| Crystal | Space group | System | Functional | Result | experiment |
|---|---|---|---|---|---|
| GaAlPSb | R3m | - | PBE+D4 | lowest optical phonon at the zone centre (negative if imaginary) 59.82 cm⁻¹ | - |
| orthorhombic ordered Hf0.5Ti0.5VO4 | Cmm2, #35 | -1.2% [100] uniaxial strain | DFT (PBE) | lattice constant a 6.447 Å; lattice constant b 6.656 Å; lattice constant c 6.088 Å; density 5.800 g/cm³; mean distance to the nearest neighbour 1.888 Å; shortest distance from V to its first shell of neighbours 1.790 Å | - |
| tetragonal Fe3Co2 | I4/mmm, #139 | biaxially strained by +0.75% in the (001) plane | revPBE | net moment 2.28 μB per atom | - |
| A15 Mo3Pt | Pm-3n, #223 | -1.6% [111] uniaxial strain | DFT (PBEsol) | volume 15.2 Å³ per atom | unstrained Mo3Pt (Pm-3n): volume 15.50 Å³/atom (diffraction) |
| 1T-tin(IV) selenide | - | biaxially strained by -1% in the (0001) plane | PBE+D3(BJ) | strain normal to the (0001) plane 1.101 % | - |
| 1T-HfS2 | P-3m1 | -1% uniaxial strain along [11-20] | PBE+D3(BJ) | mean transverse strain 0.167 % | - |
| hexagonal VWS2Se2 | P-6m2, #187 | using the TaWS2Se2 cell parameters | DFT (LDA) | density of states within about 0.2 eV of the Fermi level 0.454 states/eV per atom; spin polarisation near the Fermi level -8.56 %; largest spin moment on one atom 0.426 μB | - |
| hexagonal NbSeTe | P-6m2, #187 | applied [11-20]–[0001] shear of +1.5% | DFT (LDA) | density of states within about 0.2 eV of the Fermi level 1.065 states/eV per atom | - |